Crystal; Symmetry; Method; Volume [Å³/atom]; lab value
LuNi2B2C; I4/mmm, tetragonal; r²SCAN; 10.4; -
BaAl4O7; Pmn21; r²SCAN; 13.5; -
hexagonal Y(OH)3; -; r²SCAN; 8.6; volume = 8.59 Å³/atom (diffraction)
InGa2AlO6; C2/c, monoclinic; r²SCAN; 11.0; -
EuCrO4; I41/amd, tetragonal; r²SCAN; 14.3; volume = 13.76 Å³/atom (diffraction)
Cu2CoSiO5; C2/m, monoclinic; r2SCAN+U; 11.4; -
Sr2TiO3F2; P4/nmm; r²SCAN; 14.0; -
Sr4CaSe5; I4/mmm, tetragonal; r2SCAN+rVV10; 29.5; -